DFT results

crystal  space group  system  experiment  method  remark  result
WZrC$_2$  R$\bar{3}$m  -  -  LDA  -  volume 11.1 Å³ per atom
Rb2H2S  C2/c  on the lattice of K2H2S  -  r2SCAN+D3(BJ)  -  mean electronic relative permittivity 3.304; long-wavelength refractive index (mean over directions) 1.818
Ba$_3$SrBi$_2$O  Immm  -  -  GGA-PBEsol  -  hole mass (harmonic mean over directions) 0.144 m_e; shear modulus (Hill average) 22.19 GPa; Young's modulus (Hill average) 55.65 GPa; highest zone-centre vibration of the computed cell 244.6 cm⁻¹; Poisson's ratio (Hill average) 0.254; longitudinal speed of sound in a polycrystal 3.241 km/s
MoNiAl2  Fm-3m  +2% biaxial strain in the (001) plane  -  GGA-PBEsol  -  resistivity times mean free path, ρλ (in the basal plane) 6.976 10⁻¹⁶ Ω m²; resistivity times mean free path, ρλ (along c) 7.311 10⁻¹⁶ Ω m²; mean in-plane stress, positive in tension 4.148 GPa
gamma-nickel orthosilicate  -  biaxially strained by -1.6% in the (110) plane  unstrained Ni2SiO4 (Fd-3m): highest zone-centre phonon = 848 cm⁻¹ (Raman)  rigid-ion Morse (force field)  without LO-TO splitting  top optical phonon 915 cm⁻¹
MgZnHg$_2$S$_4$  I$\bar{4}$2m  -  -  HISS  without LO-TO splitting  top optical phonon 338 cm⁻¹
BeCd3S4  P-43m  +0.5% biaxial strain in the (001) plane  -  r²SCAN  -  lowest optical phonon at the zone centre (negative if imaginary) 56.59 cm⁻¹; mean electronic relative permittivity 5.426; long-wavelength refractive index (mean over directions) 2.329; birefringence (extraordinary less ordinary index) -0.007
Ta$_2$V$_4$C$_3$N$_3$  P3m1  -  -  r²SCAN  -  density 9.401 g/cm³; mean distance to the nearest neighbour 2.094 Å; lattice constant a 2.904 Å; lattice constant c 15.57 Å; mean distance from the V site to its 6 nearest neighbours 2.092 Å
yttrium oxyorthogermanate (Y$_2$GeO$_5$)  Cmc2$_1$  -  -  r²SCAN  -  calculated band gap 2.91 eV
NaAlSe$_2$  C2/c  biaxially strained by -0.8% in the (001) plane  -  HISS  -  calculated smallest direct gap 4.074 eV
VRh$_7$  Fm$\bar{3}$m  -  -  LDA  -  volume 13.1 Å³ per atom
Mo$_2$Ru  Cmme  -  -  BLYP  -  density of states within about 0.2 eV of the Fermi level 1.101 states/eV per atom
Al$_5$P$_2$As$_3$  C2  -  -  GGA-PBEsol  -  energy of formation -0.49 eV per atom
AlMo$_5$  Cmmm  -  -  GGA-PBEsol  -  lowest optical phonon at the zone centre (negative if imaginary) 136.2 cm⁻¹
AgAlSe2  P63/mmc  -  AgAlSe2 (I-42d): band gap = 2.55 eV  DSH  -  calculated band gap 2.06 eV
MoTaNb$_2$W$_4$  C2/m  -  -  GGA-PBEsol  -  resistivity at 300 K 4.6 μΩ cm
Ga$_4$GeAs$_2$Se  I$\bar{4}$2m  -  -  HSE  -  volume 23.5 Å³ per atom
Cd$_4$Zn$_2$SeS$_3$Te$_2$  C2  biaxially strained by -4.5% in the (001) plane  -  GGA-PBEsol  -  volume 25.1 Å³ per atom
MgCd2HgTe4  I-42m  -  -  LDA (VWN)  -  calculated band gap 0.51 eV
GeSb2Te4  R3m  -  -  r2SCAN+rVV10+SOC  -  volume 31.6 Å³ per atom
Mg$_2$SeTe  R3m  -3.6% (0001) biaxial strain, out-of-plane dimension fixed  -  r²SCAN  -  mean distance to the nearest neighbour 2.575 Å; shortest distance from Te to its first shell of neighbours 2.686 Å; longest distance from Te to its first shell of neighbours 2.734 Å
Nb$_3$VAu$_4$  I4/mmm  -  -  HSE  -  bulk modulus 167 GPa
Ag$_3$SO$_4$F  P$\bar{4}$3m  -  -  SevenNet-0 (machine-learned potential)  -  shear modulus (Hill average) 2.27 GPa; Young's modulus (Hill average) 6.70 GPa; elastic constant C11 53.82 GPa; elastic constant C12 52.92 GPa; elastic constant C44 5.57 GPa; Poisson's ratio (Hill average) 0.479
ZnSe  Fm-3m  +3% biaxial strain in the (001) plane  unstrained ZnSe (F-43m): band gap = 2.58 eV (298 K, direct)  r²SCAN  -  calculated band gap 0.00 eV
CaTlSbBr3Cl3  P1  -  -  r²SCAN  -  mean distance from Br to its 2 nearest neighbours 2.863 Å
RbBiSe$_2$  R$\bar{3}$m  -  -  GGA-PBEsol  -  mean electron mass 0.17 electron masses
BeZnTe2  I-42d  -  -  PET-MAD-S 1.6+D3(BJ) (machine-learned potential)  without LO-TO splitting  top optical phonon 463 cm⁻¹
MnZnSn  P4/nmm  -  -  r²SCAN  not the ground state  volume 18.3 Å³ per atom
TlScCdF$_6$  P312  lattice fixed to that of CsScCdF$_6$  -  HSE  -  calculated smallest direct gap 6.434 eV
MgScAlO4  Imma  -  -  r²SCAN  -  volume 10.7 Å³ per atom
TiTaGe  I4/mmm  -  -  HSE12s  -  volume 16.9 Å³ per atom
Ag$_2$InGaO$_4$  P$\bar{3}$m1  -  -  r²SCAN  -  lattice constant a 3.128 Å; lattice constant c 12.58 Å; density 7.230 g/cm³; mean distance to the nearest neighbour 2.078 Å